* NiFe2 (P-3m1), (10-10) facet, 10.1 Å slab: PW91 (remark: doubtful: it includes the strain energy of another functional's geometry) surface energy 2.37 J/m²
* Ni3Sn-type Ni3Zr, Al dopant on a Ni site (Al_Ni), site fraction 1/18: DFT-r2SCAN density of states within about 0.4 eV of the Fermi level 0.462 states/eV per atom
* SnPbSTe (R3m), Bi dopant on a Te site (Bi_Te), site fraction 1/7: DFT-r2SCAN lattice constant a 4.367 Å, lattice constant c 21.47 Å, mean distance from the doped site to its 6 nearest neighbours 3.170 Å, change in volume per atom -0.287 %
* pyrite-type GeO2, neutral vacant Ge site (Vac_Ge), 24-atom simulation cell: DFT-HSE06 calculated widest gap near the Fermi level 1.147 eV, calculated gap between filled and empty levels 0.252 eV, net spin moment of the cell 4 μB, largest spin moment on one atom 0.431 μB; vs expt.: undoped GeO2 (rutile, P42/mnm): band gap 4.68 eV (10 K, optical absorption)
* Rb2S (Pnma), (010) facet, 10.1 Å slab: PET-OMat-S (machine-learned potential) surface energy 0.20 J/m²
* Ga2AlIn3N6 (P31m), (10-10) facet, 5.1 Å slab: PET-OMat-S+D3(BJ) (machine-learned potential) surface energy 1.63 J/m²
* ordered Bi2Te1.5Se1.5 (R-3m): PET-MAD-S 1.6+D3(BJ) (machine-learned potential) elastic constant C44 19.72 GPa, Poisson's ratio (Hill average) 0.273
* Ge4SnC3 (P3m1), neutral vacant Sn site (Vac_Sn), 32-atom simulation cell: DFT-PBEsol (remark: doubtful) density of states within about 0.4 eV of the Fermi level 0.208 states/eV per atom
* rock-salt InAs (Fm-3m), (001) facet, 11.3 Å slab: rSCAN (remark: doubtful: it includes the strain energy of another functional's geometry) surface energy 0.33 J/m²; vs expt.: InAs (F-43m): surface energy 0.43 J/m² (single crystal, (110) face, indentation)
* ScAlBr2Cl4 (P-1): PET-OMat-S (machine-learned potential) volume 25.1 Å³ per atom
* AlGaScN3 (P3m1), (11-20) facet, 9.7 Å slab: MACE-MPA-0+D3(BJ) (machine-learned potential) surface energy 1.79 J/m²
* Mg2Li3 (C2/m): MACE-MPA-0 (machine-learned potential) bulk modulus 24 GPa
* Hf2TiSiO8 (P2): LAK calculated band gap 3.30 eV
* tetragonal WSi2: DFT (LDA) density of states within about 0.2 eV of the Fermi level 0.086 states/eV per atom
* SnPbO2 (P4mm), 2D form, 3-layer-thick film: DFT-HSE06 calculated band gap 0.31 eV
* Zn3V (Pm-3m): DFT-PBEsol lattice constant a 3.765 Å, density 7.685 g/cm³, mean distance to the nearest neighbour 2.663 Å, shortest distance between two atoms 2.663 Å; vs expt.: a = 3.848 Å (diffraction)
* NbScH2 (Pmmm), neutral Nb on the Sc site (Nb_Sc), 32-atom supercell, referenced to the pure elements: PET-OMAD-S (machine-learned potential) formation energy 0.77 eV
* NiAs-type CrTe, (11-20) facet, 4.1 Å slab: DFT-PBE work function 4.26 eV
* SnSiO4 (I41md): SevenNet-l3i5 (machine-learned potential) volume 10.3 Å³ per atom
* GaAlN2 (P3m1), (11-20) surface, 9.4 Å film: DFT-PBEsol ionization energy 5.80 eV
* NbTi5N6 (P-3m1): TPSS density of states within about 0.4 eV of the Fermi level 0.423 states/eV per atom
* NiPtGe2 (Pmn2_1), (100) facet, 7.2 Å slab: WC work function 4.64 eV
* Ge3N4 (I-43d): DFT-PBEsol mean electronic relative permittivity 5.753, long-wavelength refractive index (mean over directions) 2.398, birefringence (extraordinary less ordinary index) 0.000; vs expt.: Ge3N4 (Fd-3m): refractive index 2.4 (Brillouin scattering combined with laser ultrasonics)
* ordered PtS0.5SeTe0.5 (Pm), neutral vacant Pt site (Vac_Pt) (next to 2 S, 3 Se and 1 Te), 24-atom simulation cell: PBE+D3(BJ) density of states within about 0.4 eV of the Fermi level 0.346 states/eV per atom
* Ta (Im-3m), (110) surface, 14.1 Å film: DFT-PBE density of states within about 0.2 eV of the Fermi level 1.325 states/eV per atom
* MgScGaO4 (Imma), neutral Ga vacancy, 28-atom cell, from the pure elements: DFT (LDA) (remark: doubtful: it includes the strain energy of another functional's geometry) formation energy 9.63 eV
* ordered GeS0.5Se1.5 (C2), As dopant on a Se site (As_Se) (site 1 of 2), dopant: As, 16.7%: DFT-PBEsol (remark: doubtful: this method may have relaxed the cell to another structure than the given one) net spin moment of the cell 0.000 μB, largest spin moment on one atom 0.000 μB
* rock-salt BaS, (110) facet, 6.8 Å slab: PBE0@PBE electron affinity 1.61 eV; vs expt.: BaS (cubic, Fm-3m): electron affinity 0.84 eV (800 K)
* Sn4SiGe5 (Imm2): PBE+D3(BJ) density of states within about 0.4 eV of the Fermi level 0.104 states/eV per atom
* AlBi2TiO6 (R-3), (11-20) facet, 11.1 Å slab: MACE-MPA-0 (machine-learned potential) surface energy 0.37 J/m²
* ZnCdMgO3 (P3m1), (11-20) facet, 6.3 Å slab: DFT-PBE ionization energy 5.17 eV
* TiSi (Cmmm), (010) facet, 10.3 Å slab: DFT-PBEsol work function 3.73 eV